HSE12s gives CoMo (space group Pm-3m) (remark: not the ground state) a calculated electronic band gap of 0.00 eV.

HSEsol predicts that ScAgCd2 (space group Fm-3m, No. 225) (+1.6% biaxial strain in the (111) plane, other dimensions held) has a calculated electronic band gap of 0.00 eV.

DFT-PBEsol predicts that K2HfF4BrCl (space group Cm, No. 8) has a calculated electronic band gap of 5.27 eV.

mTASK predicts that lithium aluminum selenide (space group I4/mcm, No. 140) has a calculated electronic band gap of 4.41 eV. As measured, LiAlSe2 (Pna21) has a band gap of 3.6 eV (powder, optical band gap).

DFT-r2SCAN predicts that Sc2B2O4SeS (space group Cm, No. 8) has a calculated electronic band gap of 2.15 eV.

BEEF-vdW predicts that lead selenide (space group I4/mmm, No. 139) has a calculated electronic band gap of 0.61 eV. Experimentally, PbSe (rocksalt, Fm-3m) has a band gap of 0.26 eV (direct).

HISS predicts that Na5H4F (space group R-3m, No. 166) has a calculated electronic band gap of 5.36 eV.

PBEsol+SOC gives K2TiRuO6 (space group Fm-3m, No. 225) a calculated electronic band gap of 0.00 eV.